Simulation summary

Formula, Symmetry, System, Functional, Remark, Result, experimental value
trigonal Ni5 Te8, P-3m1, -, LAK, -, calculated Eg 0.00 eV, -
rhombohedral Br1 Ga2 Sb1, R-3m, -, DFT (PBEsol), -, cell volume per atom 24.9 Å3/atom, -
monoclinic S1 Se1 W1, Cm, (100)-plane biaxial strain: -0.8%, PBE+D3(BJ), -, cell volume per atom 18.4 Å3/atom, -
2H delafossite CuGaO₂, -, -, rev-vdW-DF2, -, cell volume per atom 11.4 Å3/atom, CuGaO2 (R-3m): volume 11.32 Å³/atom (diffraction)
hexagonal Co1 Ni1 Pd2, P-6m2, -, EAM (force field), -, bulk modulus 164 GPa, -
trigonal Cr1 Ni1 Se2, P-3m1, -, DFT (PBEsol), -, net magnetic moment μ 0.57 μB/atom, -
monoclinic Mo1 Nb1 S4, Cm, -, rev-vdW-DF2, -, bulk modulus 57 GPa, -
cubic ordered Ga₀.₂₅Al₀.₇₅N, P-43m, (001)-plane biaxial strain: +1%, r2SCAN meta-GGA, -, energy difference ΔE with respect to the unstrained lattice 1.599 meV atom⁻¹; average of the two in-plane principal stresses (tension taken as positive) 2.791 GPa, -
orthorhombic B1 Ni3, Pnma, [010] axis strained uniaxially by +2.4%, SCAN, -, density of states N(E) averaged over approximately EF ± 0.4 eV 0.838 states/eV per atom, -
AuCu I, -, (001)-plane biaxial strain: +0.5%, DFT (PBEsol), without LO-TO splitting, highest optical phonon frequency at Γ 201 cm^-1, -
cubic Au1 Fe3, Pm-3m, -, DFT (PBE), -, lowest zone-center optical phonon frequency (negative if imaginary) 124.7 cm^-1, -
tetragonal In1 Li1 O1, P4/mmm, (110)-plane biaxial strain: +0.8%, r2SCAN meta-GGA, -, density of states N(E) averaged over approximately EF ± 0.2 eV 0.119 states/eV per atom, -
ScTaO4, P-4m2, -, DFT (PBE), -, orientationally averaged effective hole mass (harmonic average) 1.164 mₑ, -
tetragonal Cs2 Cu1 F4, I4/mmm, -, DFT (PBE), -, ρ 4.813 g/cc; average distance from each atom to its closest neighbor 2.328 Å; unit-cell parameter a 4.387 Å; unit cell dimension c 14.53 Å; mean bond length between the Cu site and its 6 nearest neighbours 2.113 Å, "a = 4.403, c = 14.032 Å (K2NiF4 type, diffraction)"
orthorhombic C2 Cr4 P1 Pt1, Ibam, -, DFT (PBE), -, formation energy 0.16 eV per atom, -
BaSrTi2O6, I4mm, -, r2SCAN meta-GGA, -, unit-cell parameter a 5.587 Å; unit cell dimension c 7.984 Å; ρ 5.552 g/cc; average distance from each atom to its closest neighbor 2.093 Å, -
hexagonal Mo1 S1 Se1, P-6m2, -, r2SCAN+rVV10, -, calculated Eg 0.73 eV, "Mo1 S1 Se1 (P3m1): band gap 1.96 eV (film, 1 layer, 13 K, scanning tunnelling spectroscopy)"
rhombohedral ordered Cs₂Hg₀.₅Cd₀.₅Te, R-3m, -, PET-OMAD-S (machine-learned potential), -, bulk modulus 13 GPa, -
monoclinic ordered In₀.₅Ga₁.₅O₃, Cm, (010)-plane biaxial strain: -3%, GFN1-xTB (tight binding), -, energy difference ΔE with respect to the unstrained lattice 15.91 meV atom⁻¹; average of the two in-plane principal stresses (tension taken as positive) -7.412 GPa, -
tetragonal Cu3 V13, P4/mmm, -, MACE-MPA-0 (machine-learned potential), -, formation energy 0.07 eV per atom, -
rhombohedral Al3 Co3 Ta1 Ti1, R-3m, -, r2SCAN meta-GGA, -, density of states N(E) averaged over approximately EF ± 0.2 eV 0.485 states/eV per atom, -
trigonal ordered CoNiSi₀.₅Ge₀.₅, P3m1, -, MS2, -, density of states N(E) averaged over approximately EF ± 0.2 eV 0.482 states/eV per atom; spin polarisation of the electronic states near the Fermi level -14.39 %; maximum local spin moment 1.242 μB, -
Se1 Zn1, -, -, PET-OMAD-S+D3(BJ) (machine-learned potential), -, GH 28.10 GPa; polycrystalline Young's modulus (Hill) 74.00 GPa; C11 89.77 GPa; C12 56.18 GPa; C44 39.66 GPa, "shear modulus 29.1 GPa, Young's modulus 70.3 GPa (polycrystal, CVD), C11 87.2 GPa (zinc blende), C12 50.6 GPa (zinc blende), C44 39.4 GPa (zincblende, Brillouin scattering)"
trigonal C1 Ti1 W1, P3m1, -, r2SCAN meta-GGA, -, lowest zone-center optical phonon frequency (negative if imaginary) 179.7 cm^-1, -
cubic Lu3 Pb1 S4, Pm-3m, -, SevenNet-0 (machine-learned potential), -, bulk modulus 71 GPa, -
Al1 Fe1 P2 S6, -, "nanosheet, uniaxially strained by +2.4% along a shortest lattice vector", DFT (PBEsol), doubtful: the gap is so narrow that the bands may be crossed or inverted, calculated Eg 0.08 eV, -
trigonal C3 Ge1 Si4, P3m1, -, optB88-vdW, -, formation energy 0.03 eV per atom, -
tetragonal ordered Ge₀.₅Sn₀.₅O₂, I4₁md, -, DFT (PBE), -, cell volume per atom 11.2 Å3/atom, -
spinel V₃O₄, -, (001)-plane biaxial strain: +2.4%, HSE06 hybrid DFT, -, net magnetic moment μ 1.00 μB/atom, -
trigonal ordered Ga₀.₇₅Al₀.₂₅As, P3m1, -, PBE+D3, -, cell volume per atom 23.7 Å3/atom, -
trigonal S7 Se1 V1 W3, P3m1, -, rev-vdW-DF2, -, net magnetic moment μ 0.06 μB/atom, -
orthorhombic O9 Pb3 Ti1 Zr2, Cmmm, at 12 GPa, r2SCAN meta-GGA, -, largest O–ligand distance in the first coordination shell 2.120 Å; volume change -6.167 %, -